Q: What does r²SCAN give for W2NiRh2Ir3 (space group No. 38)?
A: The volume is 13.9 Å³ per atom.

Q: What does r²SCAN give for Ti6Ru6OsAl (space group No. 12)?
A: The volume is 14.3 Å³ per atom.

Q: What does r2SCAN+rVV10 give for CsZr12Si12Te7Se5I (space group No. 38)?
A: The volume is 22.3 Å³ per atom.

Q: What does r2SCAN+rVV10 give for TlInTe (space group No. 164)?
A: The volume is 32.4 Å³ per atom.

Task: estimate the r2SCAN+U result for Ni2Pt5O12 (space group No. 10).
Answer: volume 12.2 Å³ per atom

Q: What does r²SCAN give for NaScSi2O6 (space group No. 15)?
A: The volume is 11.4 Å³ per atom.
Experimentally, it has a volume of 11.38 Å³/atom (298 K, diffraction).

Q: What does r2SCAN+rVV10 give for LiHoGe2Te4 (space group No. 55)?
A: The volume is 28.0 Å³ per atom.

Task: estimate the r²SCAN result for Li6MgTe4 (space group No. 115).
Answer: volume 24.9 Å³ per atom

Task: estimate the r2SCAN+rVV10 result for ZnH(OH) (space group No. 4).
Answer: volume 11.1 Å³ per atom

Q: What does HSE06 give for K2(SH)(SeH) (space group Pm)?
A: The volume is 25.2 Å³ per atom.

Q: What does r²SCAN give for KMgSb (space group No. 129)?
A: The volume is 31.9 Å³ per atom.
Experiment gives KMgSb (P4/nmm) a volume of 31.65 Å³/atom (diffraction).

Q: What does r²SCAN give for WCrGe (space group No. 139)?
A: The volume is 15.2 Å³ per atom.

Task: estimate the r²SCAN result for NbCu2Hg6 (space group No. 71).
Answer: volume 19.4 Å³ per atom

Task: estimate the r²SCAN result for Ti2W2N3 (space group No. 139).
Answer: volume 10.7 Å³ per atom

Task: estimate the r²SCAN result for ScTaN (space group No. 129).
Answer: volume 13.9 Å³ per atom

Task: estimate the r2SCAN+rVV10 result for Cs3AsS4 (space group No. 62).
Answer: volume 33.9 Å³ per atom